DFT results

Sr3YNiO6 [R-3c, #167] was studied in r2SCAN meta-GGA, where its maximum local spin moment equals 1.040 μB.

Within PBE+U, MnSiO4 [P213, #198] is found to have a volume per atom of 17.8 Å³ per atom.

Within r²SCAN+rVV10, Li2MnF6 [P42/mnm, #136] (remark: doubtful) is found to have an electron band mass of 3.51 m₀.

rocksalt ScS ((001)-plane biaxial strain: +1%) was studied in WC, where its volume per atom equals 17.5 Å³ per atom. Experiment gives unstrained ScS (Fm-3m) a volume of 17.23 Å³/atom (diffraction).

A 2D slab of GeSSe was studied in rev-vdW-DF2 (remark: doubtful), where its valence band maximum below the vacuum level equals 6.33 eV.

Within PBE+D3(BJ), Pt3S2Se4 [C2/m, #12] ((001)-plane biaxial strain: -0.8%) is found to have a wavenumber of the lowest-lying optical phonon at the Brillouin zone centre (negative if imaginary) of 95.62 cm-1.

LaLuAl2O6 [P-3m1, #164] was studied in AM05 (remark: doubtful: it includes the strain energy of another functional's geometry), where its formation enthalpy equals -3.21 eV/atom.

Within PET-OMat-S (machine-learned potential), AlB3P4 [C2/m] (remark: doubtful: it includes the strain energy of another functional's geometry) is found to have a formation enthalpy of 0.04 eV/atom.

Within revPBE+D3, Al5P4Bi [I-4, #82] is found to have a K_0 of 77 GPa.

Within GGA-PBE, WRu [P-6m2, #187] is found to have a wavenumber of the lowest-lying optical phonon at the Brillouin zone centre (negative if imaginary) of 115.7 cm-1.

Within GGA-PBEsol, Co4NiSi10 [Immm] (+5.4% shear strain between [100] and [001]) is found to have a calculated VBM–CBM gap of 0.00 eV.

Ga5Al2PAs6 [R3m, #160] was studied in GFN1-xTB (tight binding), where its G_H equals 28.92 GPa, its Young's modulus (Voigt–Reuss–Hill average) equals 73.66 GPa, its elastic stiffness c11 equals 99.07 GPa, its elastic stiffness c12 equals 36.65 GPa, its elastic stiffness c13 equals 30.63 GPa and its elastic stiffness c33 equals 94.15 GPa.